SrS3 (Aea2), (100) surface, 10.1 Å film
functional: HSE06
calculated E_gap: 2.1 eV

CrIr2Zn intermetallic (P4/mmm), (110) surface, 7.7 Å film
functional: HSE06
calculated E_gap: 0.0 eV

indium aluminum arsenide (In2AlAs3) (C2)
functional: HSE12
calculated E_gap: 1.4 eV

TaWGe2Si2 (P4/mmm), (110) surface, 9.3 Å film
functional: HSE06
calculated E_gap: 0.0 eV

tetragonal diplatinum silicide
functional: r2SCAN
calculated E_gap: 0.0 eV

FeSeO4 (Pmn21), (100) surface, 11.9 Å film
functional: HSE06
remark: not the ground state
calculated E_gap: 3.0 eV

CoPTe (Pmn21)
functional: r2SCAN
calculated E_gap: 0.0 eV

iron palladium antimonide (Fe2Pd8Sb) (C2/m), (110) surface, 7.6 Å film
functional: PBEsol
calculated E_gap: 0.0 eV

ordered Mg0.5Zn0.5O (P4/nmm)
functional: HSE06
calculated E_gap: 3.9 eV
experiment: Mg0.5Zn0.5O (alloy, P63mc): band gap = 4.5 eV (film)

Mg5HfAu6 intermetallic (C2/m), (100) surface, 20.9 Å film
functional: HISS
calculated E_gap: 0.0 eV

Ca4IrCu intermetallic (C2/c)
functional: HISS
calculated E_gap: 0.0 eV

Ti2NiAl3 intermetallic (P6_3/mmc)
functional: HISS
calculated E_gap: 0.0 eV

ordered Hf0.5Zr2.5In2 (P4/mmm), (110) surface, 6.6 Å film
functional: HISS
calculated E_gap: 0.0 eV

D019 TiCo3 (P63/mmc), (0001) surface, 8.2 Å film
functional: BEEF-vdW
remark: doubtful
calculated E_gap: 0.0 eV

Al2B2P3Sb (R3m), (11-20) surface, 7.3 Å film
functional: HSE06
calculated E_gap: 1.2 eV

YScZnIn intermetallic (P4_2/mmc)
functional: r2SCAN+SOC
calculated E_gap: 0.0 eV